At the DFT (r2SCAN) level, Al4Sb3N (space group Cm) shows a mean interatomic distance between nitrogen and its 4 nearest neighbouring atoms of 2.087 Å and a mean interatomic distance between antimony and its 4 nearest neighbouring atoms of 2.652 Å.
At the DFT (PBEsol) level, AlB4N5 (space group I-4m2, #119) (remark: without LO-TO splitting) shows a highest optical phonon frequency at Γ of 1189 cm⁻¹.
At the SevenNet-l3i5 (machine-learned potential) level, La3ZnIn2 (space group P4/mmm, #123) shows a mean atomic volume of 29.6 Å^3/atom.
At the DFT (PBEsol) level, PbSn (space group R-3m) (-3% uniaxial strain along [1-100]) shows a DOS within ~0.2 eV of EF of 0.188 states/eV per atom, a strain energy of 4.001 meV atom⁻¹ and a σ_uniaxial (tensile > 0) of -1.130 GPa.
At the DFT (r2SCAN) level, Nb3Mo5 (space group C2) shows a mean atomic volume of 16.4 Å^3/atom.
At the hybrid DFT (HSE06) level, TiZrW2N4 (space group Amm2) shows a ΔHf of -1.02 eV atom⁻¹.
At the DFT (PBEsol) level, HgSiS (space group Pmn2_1, #31) (remark: without LO-TO splitting) shows a highest optical phonon frequency at Γ of 366 cm⁻¹.
Measurements on BaCdO2 (Pnma) find a volume of 16.86 Å³/atom (diffraction). At the DFT-LDA level, BaCdO2 (space group R-3m, #166) shows a mean atomic volume of 15.8 Å^3/atom.